{"compound": "4H-germanium carbide", "method": "r2SCAN+D3(BJ)-ATM", "static k value": 10}
{"compound": "LiHfCoGe", "space_group": "F-43m", "method": "PBEsol", "static k value": 32}
{"compound": "ScAlN2", "space_group": "C2/m", "system": "on the lattice of GaAlN2", "method": "PBEsol", "static k value": 28}
{"compound": "BaAlGeH", "space_group": "P3m1", "system": "[0001] axis strained uniaxially by +1.5%", "method": "PBEsol", "remark": "doubtful", "static k value": 20}
{"compound": "Cs2CeCl6", "space_group": "Fm-3m", "method": "PBEsol", "static k value": 7}
{"compound": "cesium uranyl tetrachloride (Cs2UO2Cl4)", "space_group": "C2/m", "system": "under biaxial strain of +2.25% in the (001) plane", "method": "PBEsol", "static k value": 7}
{"compound": "lead zirconate titanate 50/50 (Pb2ZrTiO6)", "space_group": "Pmm2", "system": "under biaxial strain of -1.5% in the (001) plane", "experimental value": "unstrained PbZr0.5Ti0.5O3 (alloy): static permittivity 625 (bulk ceramic)", "method": "PBEsol", "static k value": 98}
{"compound": "KO3Br", "space_group": "P21/m", "system": "on the lattice of KO3Cl", "experimental value": "unstrained KO3Br (R3m): static permittivity 7.3 (295 K, dielectric measurement at 2 MHz)", "method": "PBEsol", "static k value": 5}
{"compound": "AuAlSiSe4", "space_group": "I-4", "method": "PBEsol", "static k value": 12}
{"compound": "RbAgPtF6", "space_group": "P312", "method": "PBEsol", "static k value": 6}
{"compound": "Tl2SrZn2S4", "space_group": "C2/m", "method": "PBEsol", "static k value": 21}
{"compound": "chalcopyrite lithium indium ditelluride", "space_group": "I-42d", "experimental value": "static permittivity 7.9 (tetragonal)", "method": "PBEsol", "static k value": 10}